Task: estimate the DFT-HSE06 result for magnesium cyanamide (MgCN2) [C2/m, monoclinic].
Answer: calculated bandgap energy 5.1 eV

Task: estimate the DFT (LDA) result for Cu8Ge [I4/mmm, tetragonal].
Answer: calculated bandgap energy 0.0 eV

Task: estimate the DFT-r2SCAN result for ScTlSe2 [P63/mmc].
Answer: calculated bandgap energy 1.0 eV

Q: What does DFT-HSE06 give for Mg5ZnO6 [P4/mmm, tetragonal] (+3% biaxial strain in the (001) plane)?
A: The calculated bandgap energy is 4.6 eV.

Task: estimate the DD-RSH-CAM result for In2P2S2Te5Se [P1] (-0.5% uniaxial strain along [010]).
Answer: calculated bandgap energy 1.5 eV

Q: What does r2SCAN0 give for Sr5Se4Te [Immm, orthorhombic] (+1.2% uniaxial strain along [001])?
A: The calculated bandgap energy is 3.7 eV.

Task: estimate the HSE06+D3 result for AgNCO [Cmcm] (-0.8% biaxial strain in the (010) plane) (remark: doubtful: it relaxed to a cell whose proportions differ from the given one's by over 8%).
Answer: calculated bandgap energy 3.6 eV
Experiment gives unstrained AgNCO (Cmcm) an optical gap of 4.0 eV (optical).

Q: What does rVV10 give for Nb4S5Se3 [Cm] (on the lattice of Mo4S5Se3)?
A: The calculated bandgap energy is 0.0 eV.

Q: What does DFT-HSE06 give for VFe3Se4 [P-43m, cubic] (remark: doubtful)?
A: The calculated bandgap energy is 0.8 eV.

Task: estimate the evGW@r2SCAN result for CsKH2S2 [Pm, monoclinic] (-1% biaxial strain in the (100) plane).
Answer: calculated bandgap energy 6.4 eV

Q: What does DFT-HSE06 give for Nb4CuAl [I422, tetragonal]?
A: The calculated bandgap energy is 0.0 eV.

Q: What does TASK give for half-Heusler yttrium platinum antimonide (-2.25% uniaxial strain along [111])?
A: The calculated bandgap energy is 0.4 eV.
Experimentally, unstrained YPtSb (F-43m) has a band gap of 0.16 eV (high-temperature resistivity).

Q: What does DFT-HSE06 give for NaLi2Zr3Rh3Sn3 [Imm2] (at 9 GPa)?
A: The calculated bandgap energy is 1.9 eV.

Q: What does vdW-DF3-opt1 give for silicon ditelluride (SiTe2) [Ibam, orthorhombic]?
A: The calculated bandgap energy is 0.0 eV.

Task: estimate the evGW0@r2SCAN result for platinum disulfide (PtS2) [R-3m, rhombohedral] (-2.4% biaxial strain in the (0001) plane).
Answer: calculated bandgap energy 1.5 eV
Measurements on unstrained PtS2 (P-3m1) find a band gap of 0.95 eV (layer-type structure).

Task: estimate the AM05 result for HfIrCu [Cmcm, orthorhombic] (+0.8% biaxial strain in the (010) plane).
Answer: calculated bandgap energy 0.0 eV

Task: estimate the r2SCAN+rVV10 result for Ag3VSSe3 [R3m, rhombohedral].
Answer: calculated bandgap energy 0.8 eV

Q: What does DD-RSH-CAM give for 3R-copper aluminum oxide (-3% biaxial strain in the (11-20) plane)?
A: The calculated bandgap energy is 4.6 eV.

Q: What does PBEsol0 give for AlB2N3 [Cm, monoclinic] (+2% biaxial strain in the (001) plane)?
A: The calculated bandgap energy is 4.6 eV.

Task: estimate the DFT-HSE06 result for Ca4BiS2I [I4/mmm, tetragonal].
Answer: calculated bandgap energy 1.8 eV

Task: estimate the HSE12 result for Ti3RuNiCu [P4mm, tetragonal].
Answer: calculated bandgap energy 0.0 eV

Task: estimate the SCAN result for TiPtCu2 [I4/mmm, tetragonal].
Answer: calculated bandgap energy 0.0 eV

Task: estimate the LAK result for antiferrodistortive strontium titanate.
Answer: calculated bandgap energy 2.5 eV
Measurements on it find a band gap of 3.22 eV (perovskite, single crystal, 8 K, photoluminescence).

Task: estimate the DFT (LDA) result for CrGe2 [I4/mmm] (on the lattice of CrSi2).
Answer: calculated bandgap energy 0.0 eV